Pb2Lu2O5 (P4/mmm, no. 123)
functional: MACE-MPA-0 (machine-learned potential)
frequency of the lowest Γ-point optical mode (negative values denote imaginary frequencies): -119.8 cm-1

YCoNiAs2 (P4/nmm, no. 129)
functional: MACE-MPA-0 (machine-learned potential)
remark: without LO-TO splitting
ω_max(Γ): 275 cm-1

Pd7Al (I4/mmm)
functional: EAM (force field)
frequency of the lowest Γ-point optical mode (negative values denote imaginary frequencies): 89.12 cm-1

Ti5Co6Ni (Immm)
functional: DFT (r2SCAN)
atomic volume: 12.3 Å³/atom

LiGe2 (R-3m)
functional: r²SCAN-L
mean density of states in a window of roughly ±0.2 eV centred on EF: 0.347 states/eV per atom
mean Fermi velocity ⟨vF⟩: 6.802 10⁵ m/s

CaF2-type nickel disilicide
functional: WC
frequency of the lowest Γ-point optical mode (negative values denote imaginary frequencies): 312.4 cm-1

Cu2CdSiSe4 (Ama2, no. 40), using the Cu2CdSiS4 cell parameters
functional: DFT (r2SCAN)
mean density of states in a window of roughly ±0.4 eV centred on EF: 0.203 states/eV per atom

Mg2CdZnO4 (P3m1, no. 156), (0001) biaxial strain, ε = +1.2%
functional: vdW-DF-cx
remark: doubtful: the differences between the cells may be largely numerical noise or rounding
electron effective mass m*: 0.24 m_e

SnTi3C2Se2 (P3m1, no. 156), at p = 2 GPa
functional: DFT (r2SCAN)
atomic volume: 15.2 Å³/atom

LaRuRhPt3 (Imma, no. 74)
functional: SevenNet-l3i5 (machine-learned potential)
frequency of the lowest Γ-point optical mode (negative values denote imaginary frequencies): 41.27 cm-1

HfTi4C5 (R-3m)
functional: DFT (r2SCAN)
mean density of states in a window of roughly ±0.2 eV centred on EF: 0.129 states/eV per atom

HfIrAu (Cmcm)
functional: DFT-PBEsol
Debye temperature derived from elastic moduli: 246.2 K

WIr2Co (Amm2, no. 38)
functional: MACE-MPA-0 (machine-learned potential)
bulk modulus K: 360 GPa

C52H46O4 (P-1), at 4 GPa
functional: rVV10
atomic volume: 7.8 Å³/atom
experiment: C52H46O4 (P-1) at ambient pressure: volume 9.51 Å³/atom (100 K, diffraction)

ZnMn2SnO6 (R3, no. 146), ferromagnetic
functional: r²SCAN+rVV10
remark: doubtful: it includes the strain energy of another functional's geometry
enthalpy of formation: -1.94 eV per atom

Rb2SrSn2S4 (C2/m, no. 12), (001) in-plane biaxial strain of +2%, no out-of-plane cell relaxation
functional: DFT-PBEsol
electron effective mass m*: 0.41 m_e